{"compound": "C5 Ge3", "space_group": "P4̄3m", "method": "PBE", "C44 [GPa]": 202.5, "Poisson's ratio ν_H in the Hill approximation": 0.178, "Vickers hardness (empirical model) [GPa]": 25.64, "longitudinal wave velocity of the polycrystalline aggregate [km/s]": 8.891, "polycrystalline transverse sound velocity [km/s]": 5.564, "elastic Debye temperature θ_D [K]": 832.7}
{"compound": "Al3 As1 N1 P1", "space_group": "P3m1", "method": "PET-OMAD-S (machine-learned potential)", "C44 [GPa]": 36.22, "Poisson's ratio ν_H in the Hill approximation": 0.323, "Vickers hardness (empirical model) [GPa]": 5.491, "longitudinal wave velocity of the polycrystalline aggregate [km/s]": 6.623, "polycrystalline transverse sound velocity [km/s]": 3.386, "elastic Debye temperature θ_D [K]": 434.8}
{"compound": "ordered Sn₀.₆Si₀.₄", "space_group": "R3m", "method": "PET-OMat-S (machine-learned potential)", "C44 [GPa]": 22.61}
{"compound": "palladium", "space_group": "Fm3̄m", "method": "PBEsol", "C44 [GPa]": 76.65, "Poisson's ratio ν_H in the Hill approximation": 0.380, "longitudinal wave velocity of the polycrystalline aggregate [km/s]": 4.769, "polycrystalline transverse sound velocity [km/s]": 2.097, "elastic Debye temperature θ_D [K]": 288.4, "lab value": "C44 71.37 GPa (single crystal, 293 K, ultrasonic), Poisson's ratio 0.393 (polycrystal, 291 K, cast), longitudinal speed of sound 4540 m/s (fcc, 293 K), transverse speed of sound 1900 m/s (fcc), Debye temperature 275 K (fcc, calorimetric, approximate)"}
{"compound": "Co1 Ge1 Pd1", "space_group": "P3m1", "method": "MACE-MPA-0 (machine-learned potential)", "C44 [GPa]": 40.52, "Poisson's ratio ν_H in the Hill approximation": 0.380, "longitudinal wave velocity of the polycrystalline aggregate [km/s]": 4.333, "polycrystalline transverse sound velocity [km/s]": 1.905, "elastic Debye temperature θ_D [K]": 265.3}
{"compound": "fcc Ca", "space_group": "Fm-3m", "method": "PBEsol", "C44 [GPa]": 14.26, "Poisson's ratio ν_H in the Hill approximation": 0.301, "longitudinal wave velocity of the polycrystalline aggregate [km/s]": 4.235, "polycrystalline transverse sound velocity [km/s]": 2.260, "elastic Debye temperature θ_D [K]": 218.6, "lab value": "C44 14 GPa (single crystal), Poisson's ratio 0.31 (polycrystal, 295 K), longitudinal speed of sound 4.18 km/s (fcc (A1), 348 K), transverse speed of sound 2210 m/s (α (Cu type, fcc)), Debye temperature 230 K (fcc)"}
{"compound": "Co1 Pt1 Si2", "space_group": "P4/mmm", "method": "PET-OMat-S (machine-learned potential)", "remark": "doubtful: it relaxed to a cell whose proportions differ from the given one's by over 8%", "C44 [GPa]": 15.29, "Poisson's ratio ν_H in the Hill approximation": 0.466, "longitudinal wave velocity of the polycrystalline aggregate [km/s]": 4.480, "polycrystalline transverse sound velocity [km/s]": 1.130, "elastic Debye temperature θ_D [K]": 164.9}
{"compound": "Hf2ZrC2N", "space_group": "P3m1", "method": "PET-MAD-S 1.6 (machine-learned potential)", "C44 [GPa]": 179.3, "Poisson's ratio ν_H in the Hill approximation": 0.209, "longitudinal wave velocity of the polycrystalline aggregate [km/s]": 6.413, "polycrystalline transverse sound velocity [km/s]": 3.889, "elastic Debye temperature θ_D [K]": 552.7}
{"compound": "Ag1 Cd1 Mg2", "space_group": "Fm3̄m", "method": "PBEsol", "C44 [GPa]": 51.30, "Poisson's ratio ν_H in the Hill approximation": 0.334}
{"compound": "Hg1 Se1 Te1 Zn1", "space_group": "R3m", "method": "SevenNet-0 (machine-learned potential)", "C44 [GPa]": 11.30, "Poisson's ratio ν_H in the Hill approximation": 0.364, "longitudinal wave velocity of the polycrystalline aggregate [km/s]": 3.030, "polycrystalline transverse sound velocity [km/s]": 1.401, "elastic Debye temperature θ_D [K]": 151.0}
{"compound": "Cu1 O2 Zn1", "space_group": "P4̄m2", "method": "SevenNet-l3i5 (machine-learned potential)", "C44 [GPa]": 17.08, "Poisson's ratio ν_H in the Hill approximation": 0.444, "longitudinal wave velocity of the polycrystalline aggregate [km/s]": 5.019, "polycrystalline transverse sound velocity [km/s]": 1.587, "elastic Debye temperature θ_D [K]": 234.8}
{"compound": "As1 Ga3 In3 P5", "space_group": "P3m1", "method": "PBE", "C44 [GPa]": 31.53}
{"compound": "scandium thiophosphate", "space_group": "I4̄", "method": "PBE", "C44 [GPa]": 6.53}
{"compound": "C1 P1 V1 W1", "space_group": "R3m", "method": "PET-OMAD-S (machine-learned potential)", "C44 [GPa]": 71.98, "Poisson's ratio ν_H in the Hill approximation": 0.343, "longitudinal wave velocity of the polycrystalline aggregate [km/s]": 5.869, "polycrystalline transverse sound velocity [km/s]": 2.872, "elastic Debye temperature θ_D [K]": 421.2}
{"compound": "Al1 Co6 Mo1", "space_group": "P4/mmm", "method": "PET-OMat-S (machine-learned potential)", "C44 [GPa]": 146.9, "Poisson's ratio ν_H in the Hill approximation": 0.279, "longitudinal wave velocity of the polycrystalline aggregate [km/s]": 6.017, "polycrystalline transverse sound velocity [km/s]": 3.333, "elastic Debye temperature θ_D [K]": 491.8}
{"compound": "Al1 Mn1 O6 Sr2", "space_group": "P4/mmm", "method": "SevenNet-l3i5 (machine-learned potential)", "C44 [GPa]": 82.15}